{"formula": "monoclinic HfO2", "sg": "P21/c", "case": "(001) surface, 7.8 Å film", "xc": "HSE06@PBE", "conduction band minimum below the vacuum level [eV]": 2.36, "measured": "HfO2 (phase not stated): electron affinity 2.7 eV"}
{"formula": "15R-ZnS", "sg": "R3m", "case": "(11-20) surface, 5.8 Å film", "xc": "DFT (PBE)", "conduction band minimum below the vacuum level [eV]": 3.56, "measured": "ZnS (zincblende, F-43m): electron affinity 3.9 eV"}
{"formula": "germanium-IV (110)", "case": "hydrogen-terminated film, 4.9 Å thick", "xc": "rSCAN", "conduction band minimum below the vacuum level [eV]": 3.37}
{"formula": "ordered LiCl0.5Br0.5 (110)", "sg": "P4/mmm, no. 123", "case": "thickness t = 16.0 Å", "xc": "PBE+D3(BJ)", "conduction band minimum below the vacuum level [eV]": 1.35}
{"formula": "cubic aluminum monophosphide (110)", "case": "thickness t = 11.6 Å", "xc": "revPBE+D3(BJ)", "conduction band minimum below the vacuum level [eV]": 4.48}
{"formula": "Si3H", "sg": "P-3m1, no. 164", "case": "atomically thin sheet, 1 ML", "xc": "WC", "conduction band minimum below the vacuum level [eV]": 3.76}
{"formula": "calcium difluoride (010)", "sg": "Pnma, no. 62", "case": "thickness t = 3.6 Å", "xc": "HSE06@PBE", "conduction band minimum below the vacuum level [eV]": 1.31}
{"formula": "half-Heusler TiPtGe", "sg": "F-43m", "case": "(110) surface, 8.3 Å film", "xc": "DFT-LDA", "conduction band minimum below the vacuum level [eV]": 4.44}
{"formula": "RbCd4As3 (11-20)", "sg": "R-3m, no. 166", "case": "thickness t = 8.9 Å", "xc": "DFT (r2SCAN)", "conduction band minimum below the vacuum level [eV]": 3.84}
{"formula": "Li2TaNbO6 (11-20)", "sg": "R-3, no. 148", "case": "thickness t = 5.2 Å", "xc": "DFT (PBE)", "conduction band minimum below the vacuum level [eV]": 3.56}
{"formula": "SnSSe", "sg": "P2_1/m, no. 11", "case": "atomically thin sheet, 2 ML", "xc": "PBE+rVV10L", "conduction band minimum below the vacuum level [eV]": 5.27}
{"formula": "ordered ZnSe0.8Te0.2 (100)", "sg": "I-4m2, no. 119", "case": "thickness t = 4.1 Å", "xc": "DFT-LDA", "conduction band minimum below the vacuum level [eV]": 3.34}
{"formula": "PbGeSSe (100)", "sg": "Pmn2_1, no. 31", "case": "thickness t = 8.0 Å", "xc": "hybrid DFT (HSE06)", "conduction band minimum below the vacuum level [eV]": 3.62}
{"formula": "stishovite (silicon(IV) oxide)", "case": "(100) surface, thickness t = 18.9 Å", "xc": "HSE06@PBE", "conduction band minimum below the vacuum level [eV]": 3.25, "measured": "SiO2 (amorphous): electron affinity 0.9 eV (298 K)"}
{"formula": "Zn2PBr", "case": "sheet", "xc": "DFT (PBEsol)", "remark": "doubtful", "conduction band minimum below the vacuum level [eV]": 4.05}
{"formula": "cubic gallium mononitride (110)", "case": "thickness t = 7.9 Å", "xc": "HSE06@PBE", "conduction band minimum below the vacuum level [eV]": 3.89, "measured": "GaN (P63mc): electron affinity 4.1 eV"}
{"formula": "beta-trigermanium tetranitride (0001)", "sg": "P6_3/m, no. 176", "case": "thickness t = 4.7 Å", "xc": "PBE+D3(BJ)", "conduction band minimum below the vacuum level [eV]": 5.88}
{"formula": "Li2AgAlN2 (100)", "sg": "Pmn2_1, no. 31", "case": "thickness t = 6.4 Å", "xc": "DFT (PBE)", "remark": "doubtful: the cells may differ in a second way, such as a distortion that only some of them made, so their differences needn't come from the stated change", "conduction band minimum below the vacuum level [eV]": 1.78}
{"formula": "Ga6Se5S", "case": "sheet", "xc": "SCAN", "remark": "doubtful", "conduction band minimum below the vacuum level [eV]": 3.59}
{"formula": "B1 baria (001)", "case": "thickness t = 16.8 Å", "xc": "rev-vdW-DF2", "conduction band minimum below the vacuum level [eV]": 1.46, "measured": "BaO (Fm-3m): electron affinity 0.57 eV (powder, quoted from Tsou and Hensley)"}
{"formula": "gallium(III) antimonide (110)", "case": "thickness t = 6.6 Å", "xc": "hybrid DFT (HSE06)", "conduction band minimum below the vacuum level [eV]": 4.31, "measured": "electron affinity 4.06 eV (single crystal, (110) face, photoelectric threshold minus gap)"}
{"formula": "B2NP (11-20)", "sg": "R3m, no. 160", "case": "thickness t = 7.2 Å", "xc": "DFT (PBEsol)", "conduction band minimum below the vacuum level [eV]": 4.92}
{"formula": "Ga2Al3As4Sb (11-20)", "sg": "R3m, no. 160", "case": "thickness t = 8.1 Å", "xc": "DFT (PBEsol)", "conduction band minimum below the vacuum level [eV]": 4.22}
{"formula": "alpha-cristobalite-like carbon dioxide (001)", "case": "thickness t = 9.9 Å", "xc": "hybrid DFT (HSE06)", "conduction band minimum below the vacuum level [eV]": 2.90}
{"formula": "BiSbSeTe2", "sg": "C2/m, no. 12", "case": "atomically thin sheet, 2 ML", "xc": "HSE06@PBE", "conduction band minimum below the vacuum level [eV]": 4.31}
{"formula": "sodium metatantalate (11-20)", "sg": "R3c, no. 161", "case": "thickness t = 8.2 Å", "xc": "DFT (r2SCAN)", "conduction band minimum below the vacuum level [eV]": 3.43}
{"formula": "Sb2Se3", "sg": "Pnma", "case": "sheet, 2 layers", "xc": "PBE+D3(BJ)", "conduction band minimum below the vacuum level [eV]": 4.21, "measured": "Sb2Se3 (Pnma): electron affinity 4.15 eV"}
{"formula": "ordered Hf0.5Ti0.5O2 (100)", "sg": "I-4m2, no. 119", "case": "thickness t = 7.8 Å", "xc": "DFT (PBEsol)", "conduction band minimum below the vacuum level [eV]": 3.88}
{"formula": "lithium indium disulfide", "case": "(11-20)-oriented film, slab thickness of about 8 Å, surface indexed in the ordered cell", "xc": "DFT (PBEsol)", "conduction band minimum below the vacuum level [eV]": 3.92}
{"formula": "BaCdPF (100)", "sg": "P4/nmm, no. 129", "case": "thickness t = 6.4 Å", "xc": "HSE06@PBE", "conduction band minimum below the vacuum level [eV]": 2.75}
{"formula": "GeSi5 (100)", "sg": "Imm2, no. 44", "case": "hydrogen-terminated film, 3.9 Å thick", "xc": "DFT (PBEsol)", "conduction band minimum below the vacuum level [eV]": 2.89}
{"formula": "Al3B2P5 (100)", "sg": "Imm2, no. 44", "case": "thickness t = 7.2 Å", "xc": "HSE06@PBE", "conduction band minimum below the vacuum level [eV]": 4.29}